DFT results

According to r²SCAN, a neutral vacancy on the Al sublattice (site 2 of 3) in ordered Ga$_{0.4}$Al$_{0.6}$As (Cm) (relative to the pure elements, supercell of 30 atoms) (remark: doubtful) has a defect formation energy of 4.3 eV. At the RPBE level, the (100) surface of NaZnSb (P4/nmm) (4.4 Å film) shows an ionization potential of 3.0 eV. According to GGA-PBEsol, the In$_{3}$PAs$_{2}$(010) surface (Imm2) (19.2-Å-thick slab) has a surface energy of 0.6 J/m². According to GGA-PBE, Nb$_{2}$AlC MAX phase has a lattice constant a of 3.112 Å and a lattice constant c of 13.93 Å. Measurements on Nb2AlC (P63/mmc) find a = 3.107, c = 13.888 Å (X-ray diffraction). According to optB88-vdW, a sheet of WMoTe3Se has a density of states within about 0.4 eV of the Fermi level of 0.244 states/eV per atom and an energy of mixing from WMoTe4 and WMoSe4 as such sheets of -16.89 meV/atom. At the GGA-PBEsol level, MnPdTe$_{2}$ (P$\bar{3}$m1) shows a density of states within about 0.2 eV of the Fermi level of 0.517 states/eV per atom, a spin polarisation near the Fermi level of 15.94 % and a largest spin moment on one atom of 3.592 μB. According to SevenNet-l3i5 (machine-learned potential), LiBiHfTiO$_{6}$ (R3) has an elastic constant C44 of 35.53 GPa, a highest zone-centre vibration of the computed cell of 748.8 cm⁻¹, a Poisson's ratio (Hill average) of 0.309, a longitudinal speed of sound in a polycrystal of 4.784 km/s, a transverse speed of sound in a polycrystal of 2.514 km/s and an elastic Debye temperature of 360.4 K. According to PET-OMat-S (machine-learned potential), a Pb-on-Bi substitution (next to 4 Se and 2 Te) in BiSbSeTe$_{2}$ (P1) (1 of 6 replaced) (remark: doubtful: it includes the strain energy of another functional's geometry) has a substitution energy of -0.2 eV.